{"compound": "Ca3ScPd12Ge2", "space_group": "P2_1/m", "method": "r²SCAN", "V/N [Å³ per atom]": 18}
{"compound": "Mg3Ni2Al2O8", "space_group": "C2/m", "method": "PBEsol", "V/N [Å³ per atom]": 9}
{"compound": "As4O4F12", "space_group": "P-1", "method": "r2SCAN+D4", "V/N [Å³ per atom]": 13}
{"compound": "Ba2CuTeO6", "space_group": "I4/mmm", "method": "r²SCAN", "V/N [Å³ per atom]": 14, "experiment": "Ba2CuTeO6 (I4/m): volume 13.50 Å³/atom (diffraction)"}